PET-OMat-S (machine-learned potential) gives TiNi2Al [Fm-3m] a polycrystalline P-wave velocity of 6.256 km/s, a shear sound speed (polycrystalline) of 3.123 km/s and a Debye temperature (elastic) of 446.6 K. As measured, it has a Debye temperature of 411 K (calorimetric, low-temperature specific heat).
PBE+U gives Eu3Ru2Ge3 [Cmcm] a volume of 22.8 Å³ per atom.
PBEsol gives LiW2O4 [Fd-3m] (at 3 GPa) a DOS within ~0.4 eV of EF of 0.384 states/eV per atom.
r2SCAN gives Zn2RuPt [P4/mmm] (2 GPa) a DOS within ~0.2 eV of EF of 0.802 states/eV per atom.